GFN1-xTB (tight binding) predicts that rock salt lead selenide (-2% (001) biaxial strain) has an atomic volume of 25 Å³ per atom. Measurements on unstrained PbSe (Fm-3m) find a volume of 28.45 Å³/atom (120 K, diffraction).